Simulation summary

Task: estimate the PET-OMAD-S (machine-learned potential) result for fcc Ru(111) (film thickness 6.6 Å).
Answer: surface energy 2.61 J/m^2

Task: estimate the SCAN result for ordered In0.8Ga0.2As(100) [Imm2, #44] (film thickness 8.6 Å) (remark: doubtful: it includes the strain energy of another functional's geometry).
Answer: surface energy 0.56 J/m^2

Q: What does SevenNet-0 (machine-learned potential) give for the (100) surface of PdNiSi2 [Pmn21] (5.1 Å film)?
A: The surface energy is 0.98 J/m^2.

Task: estimate the PBEsol result for the (100) surface of BaIn4 [I4/mmm] (7.4 Å film).
Answer: surface energy 0.61 J/m^2

Q: What does PBEsol give for Li2HCl(10-10) [R-3m, #166] (film thickness 3.8 Å)?
A: The surface energy is 0.31 J/m^2.

Task: estimate the PBE result for fcc Co(001) (film thickness 12.3 Å).
Answer: surface energy 2.52 J/m^2
In the lab, Co (Fm-3m) shows a mean surface energy of 1.95 J/m² (solid at melting point).

Task: estimate the PET-OMAD-S+D3(BJ) (machine-learned potential) result for ordered Ga0.8Al0.2Sb(11-20) [R3m, #160] (film thickness 4.3 Å).
Answer: surface energy 0.71 J/m^2

Q: What does WC give for ordered PtGe0.5Si0.5(100) [Pmma, #51] (film thickness 5.0 Å) (remark: doubtful: it includes the strain energy of another functional's geometry)?
A: The surface energy is 0.95 J/m^2.

Task: estimate the PBEsol result for ordered PbSe0.8Te0.2(100) [C2/m, #12] (film thickness 6.3 Å).
Answer: surface energy 0.51 J/m^2

Task: estimate the SevenNet-0 (machine-learned potential) result for the (100) surface of Si2CGe [Pmn21] (8.4 Å film).
Answer: surface energy 0.85 J/m^2

Task: estimate the SevenNet-l3i5 (machine-learned potential) result for the (11-20) surface of GaAlNP [P3m1] (3.5 Å film).
Answer: surface energy 0.33 J/m^2

Task: estimate the SevenNet-0 (machine-learned potential) result for the (100) surface of TaSi2 [I4/mmm] (9.8 Å film).
Answer: surface energy 1.55 J/m^2

Task: estimate the PBE+D3(BJ) result for GaAl2PAs2(010) [Imm2, #44] (film thickness 6.0 Å).
Answer: surface energy 1.05 J/m^2

Task: estimate the PET-OMat-S (machine-learned potential) result for the (110) surface of chalcopyrite Ga2PAs [I-42d] (9.8 Å film).
Answer: surface energy 0.63 J/m^2

Q: What does PBEsol give for rock-salt TiN(001) (film thickness 12.6 Å)?
A: The surface energy is 1.44 J/m^2.

Q: What does PBE give for ordered In0.5Ga0.5As(100) [C2, #5] (film thickness 21.1 Å)?
A: The surface energy is 0.49 J/m^2.

Task: estimate the LDA result for ScIn2N3(100) [Cmc2_1, #36] (film thickness 10.7 Å) (remark: doubtful: it includes the strain energy of another functional's geometry).
Answer: surface energy 1.57 J/m^2

Task: estimate the PET-OMAD-S (machine-learned potential) result for ordered Cd0.2Zn0.8Se(11-20) [R3m, #160] (film thickness 6.1 Å).
Answer: surface energy 0.39 J/m^2

Task: estimate the revPBE+D3(BJ) result for In2GaAl2P5(11-20) [R3m, #160] (film thickness 8.0 Å) (remark: doubtful: it includes the strain energy of another functional's geometry).
Answer: surface energy 1.01 J/m^2

Task: estimate the PET-OMat-S (machine-learned potential) result for FeNi2(001) [P2/m, #10] (film thickness 12.1 Å).
Answer: surface energy 2.20 J/m^2

Task: estimate the PBEsol result for Pt(001) [Fm-3m, #225] (film thickness 5.9 Å).
Answer: surface energy 2.25 J/m^2
In experiments on Pt (Fm-3m), the mean surface energy is 2.49 J/m² (by extrapolating the liquid's surface tension to 0 K).

Task: estimate the MACE-MPA-0 (machine-learned potential) result for LiBeAs(100) [P4/nmm, #129] (film thickness 11.2 Å).
Answer: surface energy 0.63 J/m^2

Task: estimate the PBE result for Fe3Co2Ni(11-20) [P-3m1, #164] (film thickness 8.0 Å).
Answer: surface energy 2.06 J/m^2

Task: estimate the PW91 result for H4NF(10-10) [P6_3mc, #186] (film thickness 3.8 Å) (remark: doubtful: it includes the strain energy of another functional's geometry).
Answer: surface energy 0.17 J/m^2

Task: estimate the PBEsol result for MnSb(11-20) [P6_3/mmc, #194] (film thickness 6.0 Å).
Answer: surface energy 1.23 J/m^2

Q: What does LDA give for GaAl2As3(010) [Imm2, #44] (film thickness 12.2 Å) (remark: doubtful: it includes the strain energy of another functional's geometry)?
A: The surface energy is 0.92 J/m^2.

Q: What does MACE-MPA-0+D3(BJ) (machine-learned potential) give for YScAlN3(11-20) [P3m1, #156] (film thickness 6.3 Å)?
A: The surface energy is 2.15 J/m^2.

Task: estimate the PBEsol result for AgAl4(10-11) [R-3m, #166] (film thickness 10.0 Å).
Answer: surface energy 1.04 J/m^2

Q: What does PBE+D3 give for Mg2SnSiN4(100) [I-4, #82] (film thickness 9.5 Å) (remark: doubtful: it includes the strain energy of another functional's geometry)?
A: The surface energy is 3.08 J/m^2.

Q: What does PBEsol give for LaMn2Ge2(101) [I4/mmm, #139] (film thickness 11.4 Å) (remark: doubtful: it includes the strain energy of another functional's geometry)?
A: The surface energy is 1.66 J/m^2.

Task: estimate the r2SCAN result for beta-CsCrCl3(100) (film thickness 12.4 Å) (remark: not the ground state).
Answer: surface energy 0.14 J/m^2

Task: estimate the r2SCAN result for dhcp K(10-10) (film thickness 16.3 Å) (remark: doubtful: it includes the strain energy of another functional's geometry).
Answer: surface energy 0.12 J/m^2
Experimentally, K (bcc, Im-3m) has a mean surface energy of 0.149 J/m².